{"formula": "spinel CdRh2O4", "xc": "DFT-PBEsol", "remark": "doubtful", "static εr": 13}
{"formula": "InS", "case": "ultrathin sheet, +3% equibiaxial in-plane strain", "xc": "DFT-PBEsol", "ΔE vs. the undeformed cell [meV/atom]": 13.42, "average in-plane stress σ2D (+ tensile, − compressive) [N/m]": 2.151}
{"formula": "Pb2HfZrO6", "sg": "P4/mmm", "xc": "DFT-PBEsol", "remark": "doubtful", "hole effective mass (harmonic mean over directions) [m_e]": 0.463}
{"formula": "TaP", "sg": "P-62m", "xc": "PET-OMat-S (machine-learned potential)", "Voigt–Reuss–Hill shear modulus [GPa]": 38.59, "Hill-averaged Young's modulus [GPa]": 107.2, "single-crystal elastic constant C11 [GPa]": 186.5, "single-crystal elastic constant C12 [GPa]": 155.7, "single-crystal elastic constant C13 [GPa]": 123.2, "single-crystal elastic constant C33 [GPa]": 275.4}
{"formula": "LuSbO4", "sg": "P21212", "xc": "SCAN", "V/N [Å³/atom]": 12}
{"formula": "NiSe2", "sg": "Pa-3", "case": "biaxially strained by -1.5% in the (111) plane", "xc": "DFT-PBEsol", "V/N [Å³/atom]": 16, "measured": "unstrained NiSe2 (Pa-3): volume 17.67 Å³/atom (diffraction)"}
{"formula": "YHfCoNi", "sg": "Pmc21", "xc": "DFT-PBE", "electronic DOS in a window of about ±0.2 eV centered on the Fermi energy [states/eV per atom]": 0.772}
{"formula": "wurtzite AlSb", "sg": "P63mc", "case": "+4.5% shear deformation between [1-100] and [0001]", "xc": "DFT-PBEsol", "remark": "without LO-TO splitting", "highest optical phonon frequency at Γ [cm⁻¹]": 318, "measured": "unstrained AlSb (F-43m): highest zone-centre phonon 319 cm⁻¹ (infrared reststrahlen reflectivity)"}
{"formula": "Tl2Pb2CuO6", "sg": "I4/mmm", "xc": "DFT (r2SCAN)", "electronic DOS in a window of about ±0.4 eV centered on the Fermi energy [states/eV per atom]": 0.084}
{"formula": "Sr3ScVO6", "sg": "C2/c", "xc": "PBE+U", "maximum local spin moment [μ_B]": 1.810}
{"formula": "SnPbGe2", "sg": "P-4m2", "xc": "DFT (r2SCAN)", "remark": "doubtful", "electronic DOS in a window of about ±0.2 eV centered on the Fermi energy [states/eV per atom]": 0.075}
{"formula": "CdTe", "xc": "PBE+D3(BJ)", "conduction-band effective mass [m_e]": 0.06, "measured": "electron mass 0.11 m_e (zincblende, 300 K)"}
{"formula": "Mg3CdF8", "sg": "Cmmm", "case": "uniaxial strain ε = +1.5% along [100]", "xc": "DFT-PBEsol", "conduction-band effective mass [m_e]": 0.56}
{"formula": "InBiPI", "case": "sheet", "xc": "hybrid DFT (HSE06)", "remark": "doubtful", "E_vac − E_CBM [eV]": 4.3}
{"formula": "Cu", "xc": "vdW-DF-cx", "electronic DOS in a window of about ±0.2 eV centered on the Fermi energy [states/eV per atom]": 0.296, "mean Fermi speed [10⁵ m/s]": 11.03, "Voigt–Reuss–Hill shear modulus [GPa]": 56.19, "Hill-averaged Young's modulus [GPa]": 150.6, "single-crystal elastic constant C11 [GPa]": 194.7, "single-crystal elastic constant C12 [GPa]": 137.3, "measured": "shear modulus 46.4 GPa (polycrystal, 293 K, annealed electrolytic copper), Young's modulus 120 GPa (293 K, soft), C11 169 GPa (fcc), C12 121.4 GPa (single crystal, 300 K)"}
{"formula": "AgGaSeTe", "sg": "P3m1", "xc": "DFT (r2SCAN)", "remark": "doubtful", "electronic DOS in a window of about ±0.2 eV centered on the Fermi energy [states/eV per atom]": 0.046}
{"formula": "Tb3Mn8Sn4", "sg": "P63mc", "xc": "DFT-PBE", "lattice parameter along the a axis [Å]": 9.092, "c [Å]": 7.728}
{"formula": "HfVCl8", "sg": "P2", "xc": "PBE+D3(BJ)", "magnetic moment per atom [μB per atom]": 0.1}
{"formula": "PdTaVS6", "case": "sheet", "xc": "hybrid DFT (HSE06)", "magnetic moment per atom [μB per atom]": 0.2}
{"formula": "CsBrF", "sg": "I4/mmm", "xc": "DFT (LDA)", "lattice parameter along the a axis [Å]": 4.140, "c [Å]": 19.31, "ρ [g/cm³]": 4.653, "average nearest-neighbour interatomic distance [Å]": 2.529}
{"formula": "Y2Te3", "case": "ultrathin sheet", "xc": "HSE06@PBE", "theoretical energy band gap [eV]": 2.0}
{"formula": "SnGeSe2", "case": "ultrathin sheet, +1.2% equibiaxial in-plane strain", "xc": "rev-vdW-DF2", "VBM depth below vacuum [eV]": 5.1}
{"formula": "Al2In2NAs2Sb", "sg": "Pmm2", "xc": "DFT-PBE", "V/N [Å³/atom]": 24}
{"formula": "BaSrSb4O12", "sg": "P2/m", "case": "+2.25% uniaxial strain along [100]", "xc": "DFT-PBEsol", "ΔE vs. the undeformed cell [meV/atom]": 3.423, "uniaxial stress (+ tensile, − compressive) [GPa]": 3.342}
{"formula": "TiNi5", "sg": "F-43m", "xc": "DFT-PBEsol", "V/N [Å³/atom]": 11}
{"formula": "In2FeAlO6", "sg": "C2/m", "xc": "SevenNet-0 (machine-learned potential)", "V/N [Å³/atom]": 12}
{"formula": "YIn2AlO6", "sg": "R3", "case": "lattice parameters set to ScIn2AlO6 values", "xc": "DFT (r2SCAN)", "remark": "doubtful", "hole effective mass (harmonic mean over directions) [m_e]": 3.377}
{"formula": "ScInN2", "sg": "P-3m1", "xc": "PET-OMAD-S (machine-learned potential)", "softest optical mode frequency at q = 0 (negative if unstable) [cm⁻¹]": 77.45}
{"formula": "CdSn2ZnO4", "sg": "Pmm2", "case": "6 GPa", "xc": "revPBE+D3(BJ)", "remark": "doubtful: it relaxed to a cell whose proportions differ from the given one's by over 8%", "electronic DOS in a window of about ±0.2 eV centered on the Fermi energy [states/eV per atom]": 0.093}
{"formula": "Mn3Co9O16", "sg": "P-4m2", "xc": "DFT (r2SCAN)", "maximum local spin moment [μ_B]": 4.350}
{"formula": "Sc7AlN8", "sg": "P2/m", "xc": "DFT-PBE", "ρ [g/cm³]": 4.212, "average nearest-neighbour interatomic distance [Å]": 2.217, "lattice parameter along the a axis [Å]": 5.484, "lattice constant b [Å]": 3.161, "c [Å]": 10.47, "β angle of the conventional unit cell [deg]": 99.81}
{"formula": "ZnAl6SiN8", "sg": "Pm", "case": "biaxially strained by -0.75% in the (010) plane", "xc": "DFT-PBE", "lattice parameter along the a axis [Å]": 4.986, "lattice constant b [Å]": 6.328, "c [Å]": 5.345, "ρ [g/cm³]": 3.618, "average nearest-neighbour interatomic distance [Å]": 1.842, "minimum first-shell coordination distance d_min of Zn [Å]": 2.032}